Simulation summary

N12 run on Hg2PoTe (P4/mmm), substitutional tin on the polonium site, sublattice concentration 1/8 finished: density of states within about 0.4 eV of the Fermi level = 0.575 states/eV per atom
r²SCAN run on MnCo3Se4 (P-43m), substitutional iron on the manganese site, sublattice concentration 1/4 (remark: doubtful) finished: density of states within about 0.4 eV of the Fermi level = 0.584 states/eV per atom, spin polarisation near the Fermi level = 14.91 %, net spin moment of the cell = 5.3 μB, largest spin moment on one atom = 2.734 μB
PET-OMat-S (machine-learned potential) run on scheelite-type SrMoO4 finished: shear modulus (Hill average) = 29.99 GPa, Young's modulus (Hill average) = 77.63 GPa, elastic constant C11 = 106.1 GPa, elastic constant C12 = 50.93 GPa, elastic constant C13 = 40.51 GPa, elastic constant C33 = 93.11 GPa; vs experiment: shear modulus 36.37 GPa (298 K, Hill average from single-crystal elastic constants, ultrasonic pulse), Young's modulus 87 GPa, C11 119 GPa (tetragonal, single crystal, 298 K), C12 62 GPa (ultrasound velocities), C13 44.4 GPa (tetragonal), C33 104.2 GPa (tetragonal)
r²SCAN run on Nb2B3 (C2/c), substitutional tantalum on the niobium site (12-fold site), sublattice concentration 1/20 finished: lattice constant a = 3.307 Å, lattice constant b = 19.49 Å, lattice constant c = 3.127 Å, mean distance from the doped site to its 12 nearest neighbours = 2.450 Å, change in volume per atom = -0.076 %
LDA (VWN) run on AlB2-type ScB2 finished: density of states within about 0.4 eV of the Fermi level = 0.296 states/eV per atom
r²SCAN run on Cr3N2 (R-3c), (0001) surface, 4.7 Å film finished: surface energy = 2.0 J/m²
MGGAC run on Zr3PtPd2Zn3 (P-62m) finished: density of states within about 0.2 eV of the Fermi level = 0.697 states/eV per atom
r²SCAN+SOC run on Y2Pt4InAl (P-3m1), (10-10) surface, 7.7 Å film (remark: doubtful: it includes the strain energy of another functional's geometry) finished: surface energy = 1.8 J/m²
HSE run on ScSe2(001) surface (C2/m), film 5.2 angstroms in thickness finished: calculated band gap = 2.1 eV
r²SCAN+SOC run on Ru6NiAl7 (R-3) finished: density of states within about 0.4 eV of the Fermi level = 0.645 states/eV per atom
GAM run on YHfIr2 (P4/mmm), substitutional sodium on the hafnium site, sublattice concentration 1/8 finished: substitution energy = 3.1 eV
GGA-PBEsol run on Li6PO5Cl (F-43m), neutral chlorine self-interstitial, relative to the pure elements, supercell of 52 atoms finished: formation energy = 6.0 eV
rigid-ion Morse (force field) run on SrCa2O3 (P-3m1) finished: lowest optical phonon at the zone centre (negative if imaginary) = 133.9 cm⁻¹
LDA+U run on U2S3OCl4 (R3m) (remark: doubtful: the cell and its end members may not have kept one structure) finished: energy of mixing from UO2Cl2 and US2Cl2 in the R-3m structure = 14.74 meV/atom
TASK run on MgCd2S3 (P3m1), substitutional bismuth on the sulfur site (site 1 of 6), sublattice concentration 1/18 finished: net spin moment of the cell = 1.006 μB, largest spin moment on one atom = 0.380 μB
BLYP run on TaTi2O6(001) surface (P4_2/mnm), film 17.9 angstroms in thickness finished: calculated smallest direct gap = 0.173 eV
GGA-PBEsol run on PtAu (P6_3/mmc) finished: density of states within about 0.4 eV of the Fermi level = 0.722 states/eV per atom
optPBE-vdW run on ordered In0.8Al0.2P0.8As0.2 (I-4m2) finished: hole mass (harmonic mean over directions) = 0.155 m_e
r²SCAN+SOC run on Pd2AgSn(110) surface (Fm-3m), film 9.0 angstroms in thickness finished: work function = 4.7 eV
r²SCAN+SOC run on ordered Hf1.5Ti0.5Pd(110) surface (P4mm), film 4.6 angstroms in thickness finished: work function = 4.1 eV
PBEsol+DMFT run on MnNiS4 (Imma), substitutional nitrogen on the sulfur site (next to 2 Mn and 1 Ni), x_N = 12.5% (remark: not the ground state) finished: largest lasting moment of a d shell in the paramagnet = 2.476 μB, largest instantaneous moment of a d shell = 2.876 μB
r²SCAN+rVV10 run on AuN2Te (P-1) (remark: doubtful: it includes the strain energy of another functional's geometry) finished: formation energy = 0.0 eV per atom
r²SCAN run on SrCu2GeSe4 (Ama2) finished: lattice constant a = 10.76 Å, lattice constant b = 10.82 Å, lattice constant c = 6.571 Å; vs experiment: a = 10.807, b = 10.735, c = 6.541 Å (single crystal, single-crystal X-ray diffraction, on the paper's own axes)
BEEF-vdW run on TiCoAl(100) surface (I4mm), film 5.6 angstroms in thickness finished: density of states within about 0.2 eV of the Fermi level = 1.013 states/eV per atom, spin polarisation near the Fermi level = -3.55 %, largest spin moment on one atom = 1.054 μB
r²SCAN run on Ge3Si2C (Cm) finished: formation energy = 0.3 eV per atom
r²SCAN run on FrK2As (Fm-3m) finished: electron effective mass = 0.13 electron masses
HSE run on Y2Pd5Cu5 (Pmmm), substitutional platinum on the palladium site (next to 4 Cu, 5 Pd and 3 Y), sublattice concentration 1/10 finished: substitution energy = -0.3 eV
HISS+SOC run on TaN(110) surface (I4_1md), film 17.4 angstroms in thickness finished: electron affinity = 2.3 eV
mTASK run on Hf2CN4 (P-3m1), (11-20) surface, 3.5 Å film finished: calculated smallest direct gap = 3.017 eV
r²SCAN+rVV10 run on HfNbTe4 (P-3m1), neutral Hf-on-Nb antisite, 24-atom cell, from the pure elements (remark: doubtful: it includes the strain energy of another functional's geometry) finished: formation energy = -1.3 eV
GGA-PBEsol run on Sc2InAlC (P4/mmm) finished: formation energy = -0.5 eV per atom
BEEF-vdW run on Hf2MoZn2(100) surface (Cmmm), film 3.6 angstroms in thickness finished: work function = 3.7 eV